Ba<sub>3</sub>RuP<sub>3</sub> in P-1 by r²SCAN => volume 27.7 Å³/atom
NbCr<sub>4</sub>C<sub>3</sub> in R-3m by r²SCAN => volume 11.2 Å³/atom
Ni<sub>2</sub>ZnAs<sub>2</sub> in R3m by r2SCAN+rVV10 => volume 14.4 Å³/atom
FeMo<sub>3</sub>O<sub>6</sub> in Pc by r2SCANh => volume 11.0 Å³/atom
Cs<sub>2</sub>PtHg in Cmcm by r²SCAN => volume 37.2 Å³/atom
TiAg2 in P6/mmm by optB86b-vdW => volume 16.8 Å³/atom
Mn<sub>7</sub>C in C2/m by r²SCAN => volume 13.2 Å³/atom
LaMg<sub>3</sub>N<sub>3</sub> in C2/m by r²SCAN => volume 14.1 Å³/atom
Nb<sub>2</sub>MoZn<sub>6</sub> in R-3m by r²SCAN => volume 14.4 Å³/atom
NiHfTe<sub>4</sub> in P-3m1 by r2SCAN+rVV10 => volume 26.5 Å³/atom
SrNb in P-3m1 by r²SCAN => volume 39.6 Å³/atom
W<sub>3</sub>RhP<sub>2</sub> in Pmmn by r2SCAN+rVV10 => volume 14.6 Å³/atom
sodium nickel oxide in C2/c by r2SCAN+U => volume 9.8 Å³/atom [expt.: NaNiO2 (C2/m): volume 9.98 Å³/atom (diffraction)]
Mn2SiO4 in I4/mmm by r²SCAN => volume 9.6 Å³/atom [expt.: Mn2SiO4 (Pnma): volume 11.61 Å³/atom (diffraction)]
Sr<sub>2</sub>RuNbO<sub>6</sub> in I4<sub>1</sub>22 by SCAN => volume 12.5 Å³/atom
GeV<sub>2</sub>O<sub>4</sub> in Fd-3m by r²SCAN => volume 10.6 Å³/atom
NbNF<sub>2</sub> in Pna2<sub>1</sub> by r2SCAN+rVV10 => volume 14.6 Å³/atom
nickel antimonate in P4<sub>2</sub>/mnm by r2SCAN+U => volume 11.2 Å³/atom
GeSbAsSe<sub>5</sub> in P-1 by r2SCAN+rVV10 => volume 26.9 Å³/atom
CuGaMoO<sub>5</sub> in C2/m by r²SCAN => volume 13.6 Å³/atom
NaCa5Ni4O12 in C2 by r2SCAN+U => volume 11.1 Å³/atom
TbZrVO<sub>6</sub> in P-1 by r²SCAN => volume 11.9 Å³/atom
GeSb2S7 in P63cm by r2SCAN+rVV10 => volume 26.4 Å³/atom
HfW4C5 in R3m by r²SCAN => volume 10.8 Å³/atom
Mn<sub>2</sub>AlGe<sub>2</sub> in P4/nmm by r²SCAN => volume 15.6 Å³/atom
BaTi<sub>2</sub>Te<sub>4</sub> in P2/m by optB88-vdW => volume 32.8 Å³/atom
CuPtSe2 in P42/mmc by r2SCAN+rVV10 => volume 20.6 Å³/atom
AlMo3O6 in C2/m by r²SCAN => volume 11.4 Å³/atom
ZnGeSiO5 in C2/c by r²SCAN => volume 10.7 Å³/atom
Ba<sub>2</sub>Cu<sub>2</sub>Se<sub>3</sub> in C2/m by r²SCAN => volume 25.6 Å³/atom
Hf<sub>4</sub>VO<sub>8</sub> in Pmmn by r²SCAN => volume 12.2 Å³/atom
Cu<sub>2</sub>PtRuO<sub>5</sub> in P-1 by r2SCAN+U => volume 11.3 Å³/atom